Simulation summary

HSE06 hybrid DFT run on NbPd12Sb2Zr (I4/mmm, no. 139) finished: density of states N(E) averaged over approximately E_F ± 0.4 eV = 0.357 states/eV per atom
rev-vdW-DF2 run on stibnite (S3Sb2), under uniaxial strain of +1.5% in the [001] direction, other dimensions fixed finished: hole effective mass (harmonic mean over directions) = 0.795 m_e, strain-induced change in total energy = 0.848 meV atom⁻¹, tension-positive uniaxial stress = 0.776 GPa
HISS run on GaSiSnY (P4/mmm, no. 123), +3% isotropic strain within the (110) plane finished: density of states N(E) averaged over approximately E_F ± 0.2 eV = 0.321 states/eV per atom, strain-induced change in total energy = 19.20 meV atom⁻¹, avg. in-plane stress (+ = tension) = 4.503 GPa
r2SCAN meta-GGA run on YAuOS (Cmme) finished: electron band mass = 1.49 m_e
r²SCAN-L run on C4HfSiTi2 (P3m1, no. 156) finished: average volume per atom = 13 Å³ per atom
DFT (PBEsol) run on Cr4Sn (I4/m) finished: average volume per atom = 13 Å³ per atom
SevenNet-l3i5 (machine-learned potential) run on Hf3Ir2Ru4Sc3 (P4/mmm, no. 123) finished: G_Hill = 49.48 GPa, Young's modulus E in the Hill approximation = 136.8 GPa, elastic modulus C11 = 266.2 GPa, elastic modulus C12 = 152.5 GPa, elastic modulus C13 = 159.6 GPa, elastic modulus C33 = 276.2 GPa
HSE06 hybrid DFT run on NbNi3 (Pmmn), +2.25% shear strain between [010] and [100] finished: density of states N(E) averaged over approximately E_F ± 0.2 eV = 0.400 states/eV per atom, strain-induced change in total energy = 0.710 meV atom⁻¹, shear stress = 0.889 GPa
r2SCAN meta-GGA run on F6SiSr (R-3, no. 148) finished: median optical transition energy = 18.72 eV
OFR2 run on CdMgSSe (R3m, no. 160), under uniaxial strain of +1.5% in the [0001] direction, other dimensions fixed finished: calculated energy band gap = 1.3 eV
PET-OMat-S (machine-learned potential) run on AgCuSe4SnZn (P1, no. 1) finished: aggregate shear-wave velocity V_S = 1.856 km s⁻¹, Debye temperature from elastic wave velocities = 210.7 K
r2SCAN meta-GGA run on AgAu2Co3Cu2 (R3m, no. 160) (remark: doubtful: it includes the strain energy of another functional's geometry) finished: E_form = 0.2 eV atom⁻¹
DFT-LDA run on BaCdGa2Pt (I-4m2, no. 119), uniaxially strained by -2.25% along [110] finished: density of states N(E) averaged over approximately E_F ± 0.2 eV = 0.652 states/eV per atom
HSE06@PBE run on HfO3Zn (R-3, no. 148), under 6 GPa pressure finished: calculated energy band gap = 6.0 eV
r2SCAN meta-GGA run on CaCu2In2S5 (P1, no. 1) finished: electron band mass = 0.17 m_e
SevenNet-l3i5 (machine-learned potential) run on Cd4CsO2Rb3S4 (P1, no. 1) finished: average volume per atom = 27 Å³ per atom
MACE-MPA-0 (machine-learned potential) run on Co7Ir5 (P3m1, no. 156) (remark: not the ground state) finished: wavenumber of the lowest-lying optical phonon at the Brillouin zone centre (negative if imaginary) = 29.70 1/cm
r²SCAN+D3(BJ) run on NaSe4Ti (P21/c, no. 14), +3% isotropic strain within the (010) plane finished: strain-induced change in total energy = 8.049 meV atom⁻¹, avg. in-plane stress (+ = tension) = 1.741 GPa
HSE06 hybrid DFT run on AsCd3Cl3 (Pm, no. 6) finished: calculated energy band gap = 1.5 eV
DFT (PBEsol) run on AgAuGa4Pt2 (Pm, no. 6) finished: average volume per atom = 16 Å³ per atom
Tersoff (force field) run on O2Si (P1, no. 1) finished: average volume per atom = 19 Å³ per atom; vs experimental value: volume = 14.74 Å³/atom (diffraction)
rVV10 run on C3HBrTe3 (P21/c, no. 14), under 4 GPa pressure finished: calculated minimum vertical band gap = 0.841 eV
HLE17 run on Xe (Fm-3m) finished: calculated minimum vertical band gap = 7.946 eV; vs experimental value: Xe (solid, Fm-3m): band gap = 9.33 eV
r2SCAN meta-GGA run on OTa6 (C2/m, no. 12) finished: incompressibility = 218 GPa